compound, space group, system, theory, remark, result, experiment
CoCuIn, I4mm, at 12 GPa, DFT (r2SCAN), -, volume 12.9 Å³/atom, -
TaWCo3Ni3, "Amm2, #38", -, hybrid DFT (HSE06), without LO-TO splitting, highest zone-center phonon 306 cm-1, -
Ga2BiSbO8, "Immm, #71", -, DFT (r2SCAN), -, theoretical band gap 0.48 eV, -
CdCN2, "R-3m, #166", "biaxially strained by -2.4% in the (0001) plane, cell otherwise fixed", vdW-DF3-opt1, doubtful, hole mass (harmonic mean over directions) 0.760 m_e, -
Yb2O2S, P-3m1, at 3 GPa, DFT-PBEsol, -, elastic Debye temperature 401.4 K, -
Ag2InBi3, "Amm2, #38", -, DFT (LDA), -, density of states within about 0.2 eV of the Fermi level 0.440 states/eV per atom, -
SrAgTeBr, "P4/nmm, #129", -, WC, -, hole mass (harmonic mean over directions) 0.567 m_e, -
USi3, "Pm-3m, #221", -, LDA+SOC, -, theoretical band gap 0.00 eV, "band gap 0 eV (a metal, no gap)"